Calculated properties

NiCu7 [Fm-3m]; EAM (force field) (remark: without LO-TO splitting); highest optical phonon frequency at Γ: 266 1/cm
ordered NiIn0.5Al0.5 [P4/mmm]; MACE-MPA-0 (machine-learned potential); second-order elastic constant C44: 85.36 GPa; Poisson's ratio (Hill): 0.353; longitudinal acoustic velocity (polycrystalline average): 5.186 km/s; transverse wave speed cT in a polycrystalline solid: 2.471 km/s; Debye temperature from elastic constants: 344.1 K
MoP2 [C2/m], +2% uniaxial strain along [010]; DFT-LDA; computed electronic band gap: 0.00 eV; vs expt.: unstrained MoP2 (orthorhombic Cmc21): band gap = 0 eV (metallic, no gap)
TiNiSi [F-43m]; PET-OMat-S (machine-learned potential); atomic volume: 14.5 Å^3/atom; vs expt.: TiNiSi (Pnma): volume = 13.19 Å³/atom (diffraction)
AgIn [C2/m], -2.4% (001) biaxial strain; SCAN; electronic density of states near the Fermi level (within about 0.2 eV): 0.286 states/eV per atom; average Fermi velocity: 12.72 10⁵ m/s
ordered Ga0.25Al0.75As [Amm2], under uniaxial strain of +3% in the [100] direction, other dimensions fixed; GGA-PBEsol (remark: doubtful: the k-mesh, or the interpolation on it, may be too coarse); orientationally averaged electronic relative permittivity εr,∞: 10.88
WGeSi [P4mm]; r²SCAN (remark: doubtful: it includes the strain energy of another functional's geometry); ΔHf: -0.08 eV atom⁻¹
FeTeSe [Pmn2_1], uniaxially strained by -1.5% along [010]; PET-OMat-S (machine-learned potential); atomic volume: 18.8 Å^3/atom
M'-YTaO4 [P2/c]; PBE0@PBE; computed smallest direct gap: 7.083 eV; vs expt.: YTaO4 (C2/c): optical gap = 5.0 eV (single crystal, absorption edge from Tauc plots of polarized transmittance)
CoCdIn4 [I4/mcm]; GGA-PBE; ΔHf: 0.07 eV atom⁻¹
Ni3Sn2Sb2 [C2/m], +1% (100) biaxial strain; PET-OMAD-S (machine-learned potential); atomic volume: 17.9 Å^3/atom
baddeleyite-type NbNO [P21/c]; GGA-PBEsol; a-axis lattice constant: 4.953 Å; b lattice parameter: 5.016 Å; c lattice constant: 5.170 Å; ρ_calc: 6.455 g/cm³; average nearest-neighbor distance: 2.003 Å; ∠(a, c) of the conventional cell: 100.0 °; vs expt.: a = 4.97, b = 5.033, c = 5.193 Å (298 K, X-ray diffraction, on the paper's own axes)
TaW3 [Ama2]; PBE+SOC; atomic volume: 16.7 Å^3/atom
TaNb2W4Al [P4/mmm]; r²SCAN; a-axis lattice constant: 4.573 Å; c lattice constant: 6.353 Å; ρ_calc: 14.12 g/cm³; average nearest-neighbor distance: 2.775 Å
AlB5N6 [P-62m], +3% (0001) biaxial strain; DFT-LDA; computed smallest direct gap: 3.027 eV
In3P2As [P3m1]; GFN1-xTB (tight binding); Voigt–Reuss–Hill shear modulus: 20.97 GPa; Hill Young's modulus EH: 56.57 GPa; second-order elastic constant C11: 94.74 GPa; second-order elastic constant C12: 48.39 GPa; second-order elastic constant C13: 43.25 GPa; second-order elastic constant C33: 101.5 GPa